First-principles data

[PBE] VMn2Sn [Ama2, orthorhombic] (remark: doubtful): enthalpy of formation = 0.03 eV atom⁻¹
[MACE-MPA-0 (machine-learned potential)] KBiTi2O6 [P4/mmm, tetragonal]: enthalpy of formation = -2.52 eV atom⁻¹
[PBEsol] InAlO3 [R3c, rhombohedral], -1% biaxial strain parallel to (0001): lattice strain perpendicular to the (0001) planes = 0.752 %
[PBE] CuInO2 [P4mm, tetragonal], 8 GPa: lattice constant a = 3.930 angstrom, unit-cell edge length c = 2.997 angstrom, ρ = 7.548 g/cm^3, average nearest-neighbor distance = 2.091 angstrom, shortest bond length from Cu to its first coordination sphere = 1.965 angstrom, d_max from Cu to its first coordination shell = 1.965 angstrom
[PET-MAD-S 1.6 (machine-learned potential)] MgCdHg2S4 [Pmm2, orthorhombic]: enthalpy of formation = -0.73 eV atom⁻¹
[PBEsol] Rh [Fm-3m]: DOS near E_F (about ±0.2 eV) = 1.258 states/eV per atom, avg. Fermi velocity v_F = 6.248 10⁵ m/s, temperature of fusion (T_fus) = 2197 K; vs experimental value: melting point = 2239 K (fcc)
[SCAN] Cu2GaAlO4 [P-3m1, trigonal] (remark: doubtful): direction-averaged hole mass m_h (harmonic mean) = 7.418 mₑ
[PBEsol] MnFeCr4S8 [F-43m, cubic], under uniaxial strain of -1% in the [110] direction (remark: not the ground state): largest atomic spin magnetic moment = 3.921 μB, strain energy E_s = 0.548 meV/atom, longitudinal stress in uniaxial tension (+) or compression (−) = -0.816 GPa
[PBEsol] Mg2Sb2O7 [C2/m]: average electron effective mass = 0.33 mₑ
[PBE] WN2 [Fd-3m, cubic], under uniaxial strain of +4.5% in the [001] direction (remark: doubtful): average high-frequency dielectric constant = 12.67, orientationally averaged refractive index in the long-wavelength limit = 3.560
[HSE06@PBE] Cd3Zn3S4Se2 [P3m1, trigonal]: theoretical direct band gap = 1.530 eV
[LDA+U] cubic perovskite RbMgF3 [Pm-3m, cubic]: min. optical phonon freq. at Γ (imag. as negative) = 159.3 cm-1, average high-frequency dielectric constant = 2.276, orientationally averaged refractive index in the long-wavelength limit = 1.509, signed birefringence (n_ε − n_ω) = 0.000
[PBE] Sc2BiFeO6 [Cm, monoclinic], +2% (001) biaxial strain, out-of-plane dimension fixed: theoretical band-gap energy = 1.20 eV
[MACE-MPA-0 (machine-learned potential)] TaNbC2 [R-3m, rhombohedral]: mean atomic volume = 11.3 A^3/atom
[PBE+D3(BJ)] InGaSe2 [R3m]: mean atomic volume = 26.7 A^3/atom
[rVV10] AlGa [P4/mmm], at 8 GPa (remark: doubtful): DOS near E_F (about ±0.2 eV) = 0.358 states/eV per atom
[PBEsol] ZrGe2WO8 [Cmm2]: ρ = 7.000 g/cm^3, average nearest-neighbor distance = 1.943 angstrom, lattice constant a = 6.446 angstrom, unit-cell parameter b = 6.475 angstrom, unit-cell edge length c = 6.233 angstrom, Zr-site bond length averaged over the 6 nearest neighbours = 2.088 angstrom
[PBEsol] W2AgPt [Pmm2, orthorhombic]: enthalpy of formation = 0.20 eV atom⁻¹
[GFN1-xTB (tight binding)] Mo3NbSe8 [Pmm2, orthorhombic]: DOS near E_F (about ±0.4 eV) = 0.319 states/eV per atom, Voigt–Reuss–Hill shear modulus = 20.69 GPa, VRH Young's modulus = 54.06 GPa, Poisson's ratio (Voigt–Reuss–Hill average) = 0.306
[PBEsol] V2N3 [P-3m1, trigonal]: enthalpy of formation = -0.97 eV atom⁻¹
[rev-vdW-DF2] ZnPbS2 [P4mm, tetragonal], 4 GPa: volume strain ε_V = -7.403 %
[LDA (VWN)] Mn2AlB2 MAB phase: DOS near E_F (about ±0.2 eV) = 0.693 states/eV per atom, DOS spin polarization near E_F = 9.68 %, largest atomic spin magnetic moment = 0.175 μB; vs experimental value: ordered moment = 0.71 μB (for Mn, at 1.6 K, by neutron diffraction)
[PBE] hcp Cu [P63/mmc]: DOS near E_F (about ±0.2 eV) = 0.328 states/eV per atom, avg. Fermi velocity v_F = 10.10 10⁵ m/s
[SCAN] Fe3GaB [Pm-3m, cubic], nonmagnetic calculation (remark: doubtful: it includes the strain energy of another functional's geometry): E − E_FM (reference started ferromagnetic) = 416.6 meV per Fe atom
[MS2] Ba2NbTiO6 [P4/mmm] (remark: doubtful: it includes the strain energy of another functional's geometry): enthalpy of formation = -3.10 eV atom⁻¹
[EAM (force field)] Fe3Co10Pt [P3m1, trigonal], +2% biaxial strain parallel to (0001): mean atomic volume = 11.7 A^3/atom
[PET-OMAD-S (machine-learned potential)] WNb2C3 [P-3m1, trigonal], +2% biaxial strain parallel to (0001): strain energy E_s = 9.747 meV/atom, mean in-plane normal stress in the tension-positive convention = 7.475 GPa
[PBEsol] BaPbZr2O6 [Amm2, orthorhombic], -3% biaxial strain parallel to (100): mean atomic volume = 13.9 A^3/atom
[HSE06] W2S3Se, two-dimensional crystal, +3% equibiaxial in-plane strain: theoretical direct band gap = 2.017 eV
[PW91] W2Se3S, sheet, +1% biaxial strain in its plane (remark: doubtful): VBM depth below vacuum = 5.35 eV
[PBEsol] GaAlAsSb [P3m1, trigonal], +3.6% shear deformation between [1-100] and [0001]: average nearest-neighbor distance = 2.518 angstrom, shortest bond length from Sb to its first coordination sphere = 2.601 angstrom, d_max from Sb to its first coordination shell = 2.647 angstrom
[PBEsol] Ga4Al2N3P3 [Cm, monoclinic], -4.5% (100) biaxial strain, out-of-plane dimension fixed: theoretical band-gap energy = 0.00 eV